Simulation summary

Calculations on LiYTe<sub>2</sub> (P-3m1) with DFT (r2SCAN) yield a lattice parameter a of 4.305 Å, a lattice parameter c of 7.160 Å, a crystal density of 5.072 g/cm3 and a nearest-neighbor distance averaged over all atoms of 3.053 Å. Calculations on BaRaSe2 (Pmmn) (2 + 2 superlattice) with DFT (r2SCAN) yield a mean atomic volume of 38.4 A^3/atom. With DFT (PBEsol), we obtain for chalcopyrite ZnGeAs<sub>2</sub> (I-42d) a mean atomic volume of 22.4 A^3/atom. Measurements on it find a volume of 22.40 Å³/atom (diffraction). Calculations on Ti<sub>6</sub>Cd<sub>2</sub>Cu (Fmmm) (+2.25% uniaxial strain along [010]) with HISS yield an average DOS within approximately ±0.2 eV of the Fermi level of 0.327 states/eV per atom.